Computed values

At the r2SCAN meta-GGA level, Ni2Cu49Ge6 [Cm] shows a ρ of 9.03 g/cc, a decomposition energy (negative if stable) of 38 meV atom⁻¹, an energy of cohesion of 3.90 eV atom⁻¹ and a DOS(EF) of 0.31 per eV per atom. At the G0W0 with spin-orbit coupling level, ZrWMoO8 [P21] shows a calculated energy band gap of 3.17 eV. At the r2SCAN meta-GGA level, KTaMoO6 [Cc] shows a ρ of 4.72 g/cc, a decomposition energy (negative if stable) of 7 meV atom⁻¹ and an energy of cohesion of 6.07 eV atom⁻¹. At the HSE06 hybrid DFT level, rutile-type zirconia shows a calculated minimum direct energy gap of 5.23 eV. In the lab, ZrO2 (monoclinic, P21/c) shows a smallest direct gap of 5.3 eV (electron energy loss spectroscopy). At the r2SCAN meta-GGA level, pyrite-type silica shows a formation enthalpy of -2.47 eV atom⁻¹. In the lab, SiO2 (phase not stated) shows a formation enthalpy of -911 kJ/mol. At the r2SCAN meta-GGA level, InGa2AlO6 [P21/m] shows a bulk modulus of 172 GPa. According to r2SCAN meta-GGA, Fe2Co3Ga [P-3m1] has a bulk modulus of 207 GPa. At the r2SCAN meta-GGA level, WReO6 [P4/mmm] shows a net magnetic moment μ of 0.00 μ_B/atom. According to r2SCAN meta-GGA, Ti4TaGe3(001) surface [I4/mcm] has a surface energy γ of 1.89 J m-2. According to r2SCAN meta-GGA, the (2-1-11) surface of YAgScGaO5 [P31m] has a surface energy γ of 1.32 J m-2. According to r2SCAN meta-GGA, Gd3O4 [P-3m1] has a ρ of 8.08 g/cc, a decomposition energy (negative if stable) of 45 meV atom⁻¹ and an energy of cohesion of 6.85 eV atom⁻¹. According to r2SCAN meta-GGA, BaZr2As [Cmcm] (remark: the magnetic order is undecided) has a net magnetic moment μ of 0.11 μ_B/atom.